Formula & Space group & Case & Theory & V/N [A^3/atom] & experiment \\
\hline
stumpflite (PtSb) & - & - & DFT-PBEsol & 20.6 & volume 20.10 Å³/atom (diffraction) \\
rhombohedral CoNi$_2$Cu$_2$ & R3m, #160 & +1.5% biaxial strain in the (0001) plane & EAM (force field) & 11.5 & - \\